1. V3Re3RuSi [R3m]: r²SCAN bulk modulus 299 GPa
2. U2Os2Ir [Cmcm]: r²SCAN magnetic moment 0.01 μB per atom
3. Na2AuBi [Cmcm]: GGA-PBE density 6.79 g/cm³, energy above competing phases -29 meV/atom, cohesive energy 2.32 eV/atom
4. BaCdTe2 [I4/mcm]: HSE calculated least direct gap 1.96 eV
5. KLi2Bi [Pmmn]: HSE calculated least direct gap 0.83 eV
6. SrRhF8 [P-1]: r²SCAN calculated least direct gap 0.58 eV
7. cubic perovskite CsCaF3 [Pm-3m]: r²SCAN+rVV10 bulk modulus 58 GPa; vs observed: bulk modulus 50.9 GPa (from measured elastic constants)
8. ZrTiAg [I4mm]: r²SCAN magnetic moment 0.00 μB per atom
9. hexagonal Rb3Sb: GGA-PBE volume 50.9 Å³ per atom
10. FeCo4NiPt2 [P4/mmm]: r²SCAN density 12.50 g/cm³, energy above competing phases 69 meV/atom, cohesive energy 5.05 eV/atom, states at Fermi level 0.78 per eV per atom
11. ScPtCd [Cmcm]: r²SCAN volume 18.9 Å³ per atom
12. Sc3PbO [Pm-3m]: GGA-PBE density 6.58 g/cm³, cohesive energy 5.05 eV/atom, states at Fermi level 1.11 per eV per atom